Sr2Sn intermetallic in Pnma, (001) facet, 20.0 Å film by SOGGA => CBM depth below vacuum 2.36 eV
K2Zn3O4 in C2/c, F substituting for O (site 1 of 2), 1 in 16 by HSE (remark: doubtful: it includes the strain energy of another functional's geometry) => ΔE_sub 0.17 eV
Ru2Co2NiAl5 intermetallic in R-3m by LDA => density of states within about 0.2 eV of the Fermi energy 0.208 states/eV per atom
Hf12Al3Sn in P4/mmm by r2SCAN-L => density of states within about 0.4 eV of the Fermi energy 0.866 states/eV per atom
Pt4Cu5Ge in P-1 by r²SCAN => atomic volume 13.4 A^3/atom
Sr3ScIn12 intermetallic in P4/mmm, neutral Sr vacancy (site 2 of 2), 32-atom cell, from the pure elements by r2SCAN+D3(BJ)-ATM => defect formation enthalpy ΔH_f 2.21 eV
copper gallium aluminum selenide (Cu2GaAlSe4) in I-42m, Sn-on-Al substitution, 1 in 5 by GGA-PBEsol (remark: doubtful: the moment doesn't fit the electron count, so bands are partly filled on this k-mesh) => theoretical largest energy gap near the Fermi level 0.291 eV, theoretical HOMO-LUMO energy gap ΔE_HL 0.000 eV [measured: undoped CuAl0.5Ga0.5Se2 (alloy): band gap = 2.21 eV (single crystal, 10 K, from A exciton series, wavelength-modulated reflectivity)]
Mn2AsSb in P-6m2, Bi-on-Sb substitution, 25% Bi by HSE => density of states within about 0.4 eV of the Fermi energy 0.333 states/eV per atom, near-E_F spin polarization 4.66 %, total spin magnetic moment of the cell 29.41 μ_B, highest spin moment of any atom 3.885 μ_B
iron manganese tin nitride (Fe2MnSnN) in P4/mmm, Co-on-Fe substitution, 1 in 12 by GGA-PBEsol (remark: doubtful) => lattice constant a 3.825 Å, length of lattice vector c 3.811 Å, average nearest-neighbor distance at the 2-coordinate dopant site 1.906 Å, volumetric strain based on volume per atom -1.041 %
potassium silver gold carbide (K4Ag3AuC8) in Fmmm by SevenNet-0 (machine-learned potential) => largest normal-mode wavenumber at the simulation cell's Brillouin-zone center 1986 cm⁻¹, enthalpy of mixing ΔH_mix from the P42/mmc end members KAgC2 and KAuC2 -0.254 meV atom⁻¹
H3CuZnO3Cl in P21/m by PBEsol+U => highest spin moment of any atom 0.676 μ_B
magnesium cadmium zinc telluride (Mg3Cd2ZnTe6) in P-4m2, As-on-Te substitution (site 2 of 3), 1 in 24 by r²SCAN (remark: doubtful) => total spin magnetic moment of the cell 0.911 μ_B, highest spin moment of any atom 0.248 μ_B
Ti3Pt intermetallic in Pm-3n, Ir-on-Pt substitution, 1 in 8 by r2SCAN+D3(BJ)+SOC => density of states within about 0.4 eV of the Fermi energy 1.145 states/eV per atom
rubidium zinc phosphide (RbZn4P3) in R-3m, Si-on-P substitution (4-fold site), 1 in 12 by DD-r2SCANH (remark: doubtful) => theoretical largest energy gap near the Fermi level 0.556 eV, total spin magnetic moment of the cell 0.000 μ_B, highest spin moment of any atom 0.000 μ_B
strontium silver tantalum sulfide (SrAgTaS4) in P21/m, (100) facet, 11.8 Å film by GAM => IP 5.91 eV
ZrCoZn intermetallic in P-62m, (10-10) facet, 5.9 Å film by GGA-PBEsol => WF 3.81 eV
Ag2HgSiSe4 in I-42m, (100) surface, 8.8 Å film by HSE => surface formation energy 0.43 J/m^2
Ga5P4As in I-4m2, (100) facet, 5.8 Å film by GGA-PBEsol => IP 5.24 eV
PdIn intermetallic in P6/mmm, Tl-on-In substitution (site 2 of 2), 1 in 18 by HSE12s => density of states within about 0.4 eV of the Fermi energy 0.360 states/eV per atom
wadsleyite (Mg2SiO4) in Imma, Zn substituting for Si, 1 in 4 by TASK => total spin magnetic moment of the cell 1.997 μ_B, highest spin moment of any atom 0.451 μ_B
SrPd2Al in R-3m by PET-OMat-S (machine-learned potential) => formation energy -0.75 eV atom⁻¹
cesium beryllium phosphide (Cs4BeP2) in R-3m by PBE0+SOC => theoretical energy gap 2.35 eV
magnesium titanium aluminum sulfide (Mg2Ti3AlS8) in R-3m, neutral Al antisite on the Ti site, 28-atom cell by OFR2 => density of states within about 0.4 eV of the Fermi energy 0.376 states/eV per atom, near-E_F spin polarization 88.09 %, total spin magnetic moment of the cell 5 μ_B, highest spin moment of any atom 0.842 μ_B
Sn2GeSi in I-42d, neutral Ge vacancy, 32-atom cell by LAK => theoretical HOMO-LUMO energy gap ΔE_HL 0.000 eV
In2S3 in R-3c, I substituting for S, 1 in 18 by HSE => theoretical largest energy gap near the Fermi level 1.061 eV, theoretical HOMO-LUMO energy gap ΔE_HL 0.000 eV [measured: undoped In2S3 (beta, tetragonal, I41/amd): band gap = 2.0 eV (single crystal, optical absorption)]
Mo10Si5P in C2, neutral Si vacancy (next to 10 Mo), 32-atom cell by r²SCAN => density of states within about 0.4 eV of the Fermi energy 0.622 states/eV per atom
SrBi2ZrO6 in R3, Sb substituting for Bi (site 2 of 2), 1 in 8 by HSE => theoretical largest energy gap near the Fermi level 4.130 eV, theoretical HOMO-LUMO energy gap ΔE_HL 4.130 eV
SnZrGe2O7 in C2 by HSE => theoretical largest energy gap near the Fermi level 4.095 eV, theoretical HOMO-LUMO energy gap ΔE_HL 4.095 eV
Mg4Zr5 intermetallic in I4/mmm, (100) facet, 4.7 Å film by vdW-DF3-opt1 (remark: doubtful: it includes the strain energy of another functional's geometry) => surface formation energy 1.57 J/m^2
Cs2SnCl6 in P-3m1, (10-10) surface, 18.7 Å film by PET-MAD-S 1.6+D3(BJ) (machine-learned potential) => surface formation energy 0.20 J/m^2
ilmenite-type ZnSnO3 in R-3, (10-11) surface, 8.7 Å film by GGA-PBEsol => IP 6.81 eV
TiTaIr2 in P4/mmm, (110) surface, 10.2 Å film by r2SCAN+SOC => WF 4.56 eV